LDA gives Li2NbOsO6 [R3] a density of states within about 0.2 eV of the Fermi energy of 0.582 states/eV per atom.

Measurements on unstrained ZnS (wurtzite, P63mc) find a size of the birefringence of 0.02. Measurements on unstrained ZnS (zincblende, F-43m) find an electronic permittivity of 5.35 and a refractive index of 2.25 (at 10600 nm). LDA predicts that zinc-blende ZnS (-1% biaxial strain in the (001) plane) has a minimum optical phonon frequency ω_min at the Γ point (imaginary modes negative) of 294.8 cm^-1, an orientationally averaged electronic relative permittivity εr,∞ of 6.123, a zero-frequency electronic refractive index (directional average) of 2.474 and a signed birefringence (nε − nω) of 0.018.

GGA-PBE predicts that Cd2Zn6SeS5Te2 [Cmm2] (+1% biaxial strain in the (001) plane) has a directionally averaged hole effective mass (harmonic mean) of 0.264 mₑ, a strain energy of 0.824 meV per atom and a direction-averaged in-plane stress σip (positive for tension) of 0.645 GPa.

PET-OMat-S (machine-learned potential) gives CoMgAl4O8 [F-43m] a bulk modulus B0 of 183 GPa.

PBE+D3(BJ) predicts that Al2B4N5Sb [P-3m1] has an average volume per atom of 12 Å³ per atom.

GGA-PBEsol gives a sheet of hafnium(IV) sulfide (-2% uniaxial strain along a shortest lattice vector) a theoretical bandgap of 1.0 eV.

When unstrained Ga0.5In0.5P (CuPt-ordered, R3m) is measured, the band gap is 1.85 eV (298 K, ordered alloy, smallest gap observed). HSE06@PBE gives CuPt-ordered InGaP2 [R3m] (+1.5% biaxial strain in the (0001) plane) a theoretical Eg (direct) of 1.088 eV.

GGA-PBE predicts that PtPb4 [P4/nbm] has a density of states within about 0.2 eV of the Fermi energy of 0.532 states/eV per atom.

When SnO (P4/nmm) is measured, the volume is 17.46 Å³/atom (diffraction). rev-vdW-DF2 predicts that α-tin(II) oxide [P4/nmm] has an average volume per atom of 19 Å³ per atom.

optB88-vdW predicts that InGaAsCl [R3m] has a ΔEf of -0.5 eV atom⁻¹.

HSE06@PBE gives Ga3Al5As8 [P3m1] (P3m1 order with 25% unlike pairs) a theoretical Eg (direct) of 1.776 eV.

HSE06 gives SiGe3 [P-4m2] a theoretical Eg (direct) of 1.259 eV.

GGA-PBE predicts that InGa3O6 [Cm] has an average electron effective mass of 0.18 mₑ.

r²SCAN predicts that Mg2GeSiO6 [Cc] (+3.6% uniaxial strain along [010], other dimensions held) (remark: doubtful) has a strain energy of 5.975 meV per atom.

When Si0.5Ge0.5 (alloy, amorphous) is measured, the optical gap is 1.43 eV (film, hydrogenated a-Si,Ge:H, about 50 at.% Ge, magnetron sputtered, Tauc plot). GW (G0W0@PBEsol) predicts that SiGe [R-3m] (+1% biaxial strain in the (0001) plane) has a theoretical bandgap of 0.9 eV.

GGA-PBE predicts that InGa2P2Sb [Imm2] has a ΘD (elastic) of 302.0 K.

GFN1-xTB (tight binding) predicts that Al4As3Sb [R3m] (+2.4% biaxial strain in the (10-10) plane) has an average volume per atom of 23 Å³ per atom.

HSEsol predicts that rock-salt BaTe [Fm-3m] has a theoretical bandgap of 2.1 eV.

SevenNet-l3i5 (machine-learned potential) predicts that In2PSb [P-4m2] has a bulk modulus B0 of 44 GPa.

GGA-PBE predicts that Ir4InAlB4 [C2/m] has a density of states within about 0.2 eV of the Fermi energy of 0.163 states/eV per atom.

LDA gives ScSbSTe2 [R3m] (remark: doubtful) a density of states within about 0.2 eV of the Fermi energy of 0.021 states/eV per atom.

rev-vdW-DF2 predicts that SnGeO2 [Pmn21] (remark: doubtful) has an average electron effective mass of 0.51 mₑ.

As measured, Sc (P63/mmc) has a volume of 24.97 Å³/atom (diffraction). GGA-PBEsol gives scandium [R-3m] an average volume per atom of 24 Å³ per atom.

SCAN predicts that PbHfSi3O9 [P-6c2] has an average electron effective mass of 1.61 mₑ.

GGA-PBEsol predicts that KTaO2S [P4mm] (remark: doubtful) has a directionally averaged hole effective mass (harmonic mean) of 1.361 mₑ.

In experiments on Si3N4 (amorphous) at ambient pressure, the band gap is 5.0 eV (approximate value). rSCAN gives β-trisilicon tetranitride (at 10 GPa) a theoretical bandgap of 5.1 eV.

r²SCAN+D3(BJ) gives SrPbF4 [P4/nmm] a theoretical bandgap of 4.6 eV.

GGA-PBE gives WMn3O8 [C2/m] (remark: doubtful) an average volume per atom of 10 Å³ per atom.

GGA-PBEsol predicts that rock-salt cerium monoantimonide (-1% biaxial strain in the (001) plane) has an average volume per atom of 30 Å³ per atom.

SevenNet-l3i5 (machine-learned potential) predicts that FePdB2 [Pmc21] (remark: doubtful: it relaxed to a cell whose proportions differ from the given one's by over 8%) has a minimum optical phonon frequency ω_min at the Γ point (imaginary modes negative) of 51.00 cm^-1.

PET-OMat-S (machine-learned potential) predicts that Ti3WCo8 [R3m] (remark: without LO-TO splitting) has an ω_max(Γ) of 374 cm^-1.

GGA-PBEsol predicts that RuAl2 [I4/mmm] (-1% biaxial strain in the (001) plane) (remark: without LO-TO splitting) has an ω_max(Γ) of 452 cm^-1.